Calculated properties

Compound	Symmetry	System	Method	Remark	Result	experimental value
spinel GeFe$_2$O$_4$	-	spin polarisation off	PBE+U	doubtful: it includes the strain energy of another functional's geometry	relative energy vs. the run started from ferromagnetic order 2174 meV per Fe atom	-
In2AlAs3	P3m1	-3% uniaxial strain along [1-100]	PBEsol	-	⟨ε$_⊥$⟩ 0.880 %	-
monoclinic Al1 Ga2 In1 O6	#8	uniaxial strain ∥ [100]: +3.6%	SevenNet-l3i5 (machine-learned potential)	-	ΔE vs. the undeformed cell 10.87 meV per atom; σ (uniaxial, tension positive) 1.347 GPa	-
double perovskite strontium zinc tungstate	#14	ε$_{biax}$ = +1.5% in the (001) plane, all other strains zero	PBE	-	ΔE vs. the undeformed cell 4.644 meV per atom; average in-plane stress (tensile positive) 3.901 GPa	-
W2Nb2Se7Te	P3m1	-	GFN1-xTB (tight binding)	-	c$_{33}$ 133.8 GPa; c$_{44}$ 9.09 GPa; Poisson's ratio (Voigt–Reuss–Hill average) 0.313	-
Ge$_4$SSe$_3$	#2	-	rev-vdW-DF2	-	electron effective mass 0.24 m0	-
scandium oxysulphide	#194	+1.5% axial strain in the [1$\bar{1}$00] direction	HSEsol	-	calculated band gap E$_g$ 3.1 eV	-
ScSbSeTe$_2$	-	two-dimensional structure	PBE	-	heat of formation -0.7 eV/atom	-
CrFePtNi intermetallic	#25	-	LDA	doubtful: it includes the strain energy of another functional's geometry	heat of formation -0.1 eV/atom	-
ZrCo$_2$ intermetallic	#227	-	r2SCAN	-	volume 13 Å^3/atom	volume = 13.89 Å³/atom (diffraction)
MoReS$_4$ (molybdenum rhenium sulfide)	#8	uniaxial ε_[010] = +2.4%, ε$_⊥$ = 0	PBEsol	-	density of electronic states g(E) within roughly 0.2 eV on either side of the Fermi level 0.509 states/eV per atom	-
PdFeCoNi intermetallic	#25	-	MACE-MPA-0 (machine-learned potential)	-	VRH shear modulus G 65.55 GPa; Young's modulus (Voigt–Reuss–Hill average) 173.6 GPa; Poisson's ratio (Voigt–Reuss–Hill average) 0.324; v$_L$ (polycrystal) 5.206 km/s; speed of sound (shear waves, polycrystal) 2.656 km/s; Debye characteristic temperature from elastic data 381.7 K	-